crystal, space group, case, theory, remark, result, experiment
tetragonal HfPtPdCu, I4̄m2, "neutral antisite copper on the platinum sublattice, 32-atom supercell, elemental reference states", PBEsol, -, defect formation energy 1.55 eV, -
Au₂Cu₈Ge, -, "(100) film, thickness: approx. 13 Å, indexing: ordered cell, substitution: Ag for outermost Au", PBEsol, -, E_vac − EF 4.81 eV, -
Fe2NiAl3, P4/mmm, "In substituting for Al (next to 6 Al and 8 Fe), 1 in 12", PBEsol, -, cell parameter a 2.883 angstrom; unit-cell edge length c 8.528 angstrom; mean dopant–neighbour distance over the 14 closest atoms 2.685 angstrom; change in average atomic volume 2.454 %, -
WAl5, P6322, "Sb substituting for W, 1 in 8", LDA, -, electronic DOS in a window of about ±0.4 eV centered on the Fermi energy 0.320 states/eV per atom, -
(110) tetragonal Y₅IrZn₄ surface, P4/mmm, slab thickness = 9.9 Å, r²SCAN, -, electronic DOS in a window of about ±0.2 eV centered on the Fermi energy 0.752 states/eV per atom, -
monoclinic Hg₃S₂Se, Cc, "substitutional antimony on the mercury site (site 1 of 3), 1 in every 18 substituted", HSE06, -, calculated widest gap in the density of states around EF 0.594 eV; calculated ε(lowest unoccupied) − ε(highest occupied) 0.000 eV, -
wolframite-type NiMoO₄, P2/c, "substitutional zinc on the nickel site, 1 in every 4 substituted", r²SCAN, not the ground state, cell parameter a 4.598 angstrom; unit-cell edge length b 5.680 angstrom; unit-cell edge length c 4.863 angstrom; mean dopant–neighbour distance over the 6 closest atoms 2.084 angstrom; change in average atomic volume 0.937 %, -
tetragonal Ta₄CoP, I422, "substitutional tellurium on the phosphorus site, 1 in every 4 substituted", r²SCAN, -, cell parameter a 6.185 angstrom; unit-cell edge length c 4.959 angstrom; mean dopant–neighbour distance over the 10 closest atoms 2.699 angstrom; change in average atomic volume 3.007 %, -
tetragonal Pd₅Au₂Cu, I4/mmm, "substitutional platinum on the palladium site (next to 4 Au and 8 Pd), 1 in every 20 substituted", r²SCAN, -, electronic DOS in a window of about ±0.4 eV centered on the Fermi energy 0.960 states/eV per atom, -
Zr5ZnSb3, P63/mcm, "neutral Zn-on-Zr antisite (8-fold site), 36-atom cell", r²SCAN, -, average outward movement of the atoms coordinating the defect site 0.007 angstrom; largest displacement magnitude among host-lattice atoms 0.104 angstrom, -
monoclinic VSn₂Se₆, C2/m, "sheet, 2-layer-thick film", r²SCAN+D3(BJ), -, IP 5.88 eV, -
VIrCoAl, F-43m, "(110) surface, 4.2 Å film", PBEsol, -, electronic DOS in a window of about ±0.2 eV centered on the Fermi energy 1.091 states/eV per atom; largest atomic spin magnetic moment 0.000 μ_B, -
rhombohedral V₃FeGaSe₈, R3m, "neutral vanadium vacancy, 26-atom supercell, elemental reference states", PET-OMat-S (machine-learned potential), -, defect formation energy 2.96 eV, -
orthorhombic Si₄Ge₃Sn, Cmm2, "neutral germanium vacancy (next to 1 Ge, 2 Si and 1 Sn), 32-atom supercell, elemental reference states", LDA, doubtful: it includes the strain energy of another functional's geometry, defect formation energy 2.80 eV, -
rhombohedral Sc₃IrO, R3̄c, -, r²SCAN+D3(BJ)-ATM, doubtful: it includes the strain energy of another functional's geometry, E_f -1.85 eV/atom, -
(100) tetragonal BaMgAu₂Zn surface, I4̄m2, slab thickness = 4.3 Å, HISS, doubtful: it includes the strain energy of another functional's geometry, γ_surf 0.71 J m-2, -
monoclinic Bi₂InSe₄I, C2/m, "neutral krypton interstitial defect, supercell of 24 atoms", r²SCAN, -, largest displacement magnitude among host-lattice atoms 1.374 angstrom, -
orthorhombic CePt, Cmcm, -, PET-OMat-S (machine-learned potential), -, volume 23.6 Å^3/atom, volume = 23.78 Å³/atom (diffraction)
monoclinic PbCuF₄, C2/m, -, PBEsol, -, largest atomic spin magnetic moment 0.690 μ_B, -
tetragonal Y₂IrPt₃Al₄, P4̄m2, "neutral aluminum vacancy (site 2 of 3), supercell of 40 atoms", LDA, -, electronic DOS in a window of about ±0.4 eV centered on the Fermi energy 0.542 states/eV per atom, -
orthorhombic GeSi₄O₁₀, F222, "neutral oxygen vacancy (site 1 of 3), 30-atom supercell, elemental reference states", HSE06, doubtful: two programs disagree under PBEsol, defect formation energy 4.70 eV, -
hexagonal ScZrIn, P6₃/mmc, "substitutional lead on the indium site, 1 in every 12 substituted", HSE06, "doubtful: the cells may differ in a second way, such as a distortion that only some of them made, so their differences needn't come from the stated change", electronic DOS in a window of about ±0.4 eV centered on the Fermi energy 0.804 states/eV per atom, -
monoclinic MnCo₂Ni₂Pt₃, Cm, -, MGGAC, -, net spin moment 1.32 μB/atom, -
NpAsTe, P4/nmm, "(100) surface, 10.1 Å film", PBEsol, doubtful: the result may have an error that comes from the set-up or the analysis, largest atomic spin magnetic moment 3.603 μ_B, -
La4Ni3O8, I4/mmm, "Zn substituting for Ni (site 1 of 2), 1 in 6", PBEsol+DMFT, -, largest long-lived d-shell local moment in the paramagnetic state 0.812 μ_B; largest instantaneous d-shell magnetic moment 1.054 μ_B, -
monoclinic GeSH₂, Cm, "neutral antisite sulfur on the germanium sublattice, supercell of 36 atoms", HSE06, doubtful, calculated widest gap in the density of states around EF 1.233 eV, -
IrSn₂, -, "(311) film, approximately 8 Å thick, with Ge on the outermost Sn sites", HSE06, -, electronic DOS in a window of about ±0.2 eV centered on the Fermi energy 0.490 states/eV per atom, -
Cd2Zn2S3Se, Fmm2, "As substituting for S (site 2 of 2), 1 in 12", PBEsol, -, substitution energy 2.27 eV, -
V5InBC, Imm2, -, r²SCAN, -, volume 12.4 Å^3/atom, -
tetragonal BaMgCu, P4/nmm, -, SG4, doubtful: it includes the strain energy of another functional's geometry, E_f 0.02 eV/atom, -
YSc4N5, C2/m, -, r²SCAN, -, direction-averaged hole mass mh (harmonic mean) 0.356 m_e, -
monoclinic InGaB₃Sb₅, Cm, -, PET-MAD-S 1.6 (machine-learned potential), -, bulk modulus B 71 GPa, -